Simulation summary

We ran HISS on VRu5 [Cmmm, #65] (lattice fixed to that of VNi5) and found that its computed band gap Eg is 0.00 eV.

When CsPbBr3 [R-3c, #167] ((0001)-plane biaxial strain: +3%) is calculated with ωB97X, the computed band gap Eg is 6.63 eV.

We ran hybrid DFT (HSE06) on Pb4SSe2Te [P2/m] and found that its computed band gap Eg is 0.65 eV.

When Sb2STeSe [P2/m, #10] is calculated with optB86b-vdW, the computed band gap Eg is 0.00 eV.

We ran TASK on Hg3S2Se [Pmn21, #31] (lattice fixed to that of Cd3S2Se) and found that its computed band gap Eg is 0.21 eV.

In the lab, unstrained Ta2Se (P4/nmm) shows a band gap of 0 eV (a metal, no gap). When Ta2Se [P4/nmm] (+0.8% uniaxial strain along [100]) is calculated with rVV10, the computed band gap Eg is 0.00 eV.

When GaAlNAs [Cc, #9] is calculated with evGW0@r2SCAN, the computed band gap Eg is 2.17 eV.

When ScAg5Si [P4/mmm, #123] (lattice fixed to that of ScPt5Si) is calculated with DFT (LDA), the computed band gap Eg is 0.00 eV.

We ran hybrid DFT (HSE06) on Ti3WNi2 [P4/mmm, #123] (lattice fixed to that of Ti3WIr2) and found that its computed band gap Eg is 0.00 eV.

When ordered Mo1.5W1.5Pt [R32, #155] (lattice fixed to that of Ta3Mo3Pt2) is calculated with DFT (r2SCAN), the computed band gap Eg is 0.00 eV.

When LiMgBN2 [I-4m2, #119] is calculated with DD-RSH-CAM, the computed band gap Eg is 5.27 eV.

We ran hybrid DFT (HSE06) on Cd2MgZn3Se6 [P1, #1] (lattice fixed to that of Cd2MgZn3S6) and found that its computed band gap Eg is 2.71 eV.

When In2ZrN2 [R-3m, #166] is calculated with HSE06+D3(BJ) (remark: doubtful: the k-points may have missed a band edge, or a crossing of bands), the computed band gap Eg is 0.42 eV.

When ZrMo3CN3 [Amm2, #38] (lattice fixed to that of ZrNb3CN3) is calculated with DFT (r2SCAN), the computed band gap Eg is 0.00 eV.

We ran r2SCAN+D3(BJ) on MgIn2Se4 [I-4] and found that its computed band gap Eg is 1.88 eV.

When Ca4As2BrI [R-3m, #166] (lattice fixed to that of Sr4As2BrI) is calculated with DFT (LDA), the computed band gap Eg is 1.74 eV.

When BaCa2Pb3S6 [C2/m, #12] is calculated with RS-DDH, the computed band gap Eg is 2.46 eV.

When Mo4Pt3Rh [Cmm2, #35] is calculated with hybrid DFT (HSE06), the computed band gap Eg is 0.00 eV.

We ran HISS on Mg2C3 [C2/m, #12] ((100)-plane biaxial strain: -1.5%) and found that its computed band gap Eg is 3.03 eV.

We ran DFT (r2SCAN) on Zn5S4Te [P3m1] (-1% uniaxial strain along [1-100]) and found that its computed band gap Eg is 0.60 eV.

We ran optB86b-vdW on Hf2Mn3Fe [R-3m, #166] and found that its computed band gap Eg is 0.00 eV.

When MnAl [Pm-3m, #221] ((110)-plane biaxial strain: +1.6%) is calculated with DFT (r2SCAN), the computed band gap Eg is 0.00 eV.

When LiMgH3 [R3c, #161] (+2.25% [11-20]/[1-100] shear strain) is calculated with hybrid DFT (HSE06), the computed band gap Eg is 5.09 eV.

We ran hybrid DFT (HSE06) on Ti3Fe2Zn [P4/mmm, #123] (external pressure of 2.5 GPa) and found that its computed band gap Eg is 0.00 eV.

We ran PBEsol+SOC on Mn2Fe2PdNi [P2/m, #10] and found that its computed band gap Eg is 0.00 eV.

We ran hybrid DFT (HSE06) on LiSnBr3 [P21/m, #11] (+1.12% [100]/[010] shear strain) and found that its computed band gap Eg is 3.28 eV.

We ran B3PW91 on AgCuMgSnTe4 [I-4, #82] (-1% [001] uniaxial strain) and found that its computed band gap Eg is 1.14 eV.

We ran HSE06@PBE on K4Li4Se3S [I4mm, #107] and found that its computed band gap Eg is 3.72 eV.

When Cs2MoOF5 [I4mm, #107] ((001)-plane biaxial strain: -3.6%) is calculated with PBEsol0, the computed band gap Eg is 3.91 eV.

As measured, NiMn (L1_0, P4/mmm) has a band gap of 0 eV (a metal, no gap). We ran DFT-PBEsol on NiMn [Pmmn, #59] and found that its computed band gap Eg is 0.00 eV.

When Hg2Te2Se3S [Cm] (+0.75% biaxial strain in the (001) plane) is calculated with CAM-B3LYP+SOC, the computed band gap Eg is 3.44 eV.

We ran hybrid DFT (HSE06) on ordered Mg0.75Hg0.25Se [Cmmm, #65] and found that its computed band gap Eg is 0.45 eV.